According to MACE-MPA-0 (machine-learned potential), Mn6ZnGe (space group No. 187) has a volume of 12.2 Å^3/atom. According to PET-OMat-S (machine-learned potential), Ta5Mn4Fe (space group No. 123) has a volume of 14.3 Å^3/atom. Measurements on SiO2 (P3221) find a volume of 12.56 Å³/atom (diffraction). According to DFT-LDA, silica (SiO2) (space group No. 12) has a volume of 8.0 Å^3/atom. At the PET-OMat-S (machine-learned potential) level, Ru2CoPt4Al (space group No. 123) (remark: not the ground state) shows a volume of 14.4 Å^3/atom.